Calculated properties

Os3NiSb3As5 in Pm was studied in optB88-vdW (remark: doubtful), where its DOS within ~0.4 eV of EF equals 0.280 states/eV per atom.

In2ScAlO6 in P4/mmm was studied in MACE-MPA-0 (machine-learned potential), where its enthalpy of formation equals -2.0 eV/atom.

2H-SiC in P63mc (+1.12% shear strain between [0001] and [1-100]) was studied in GFN1-xTB (tight binding), where its theoretical bandgap equals 2.7 eV. Experimentally, unstrained SiC (2H, P63mc) has a band gap of 3.2 eV.

Within RPBE, CoPd in R-3m (-0.5% uniaxial strain along [0001]) is found to have a net magnetization of 1.1 μB per atom. In the lab, unstrained CoPd (alloy, Fm-3m) shows a saturation moment per atom of 1.165 μB (magnetic induction).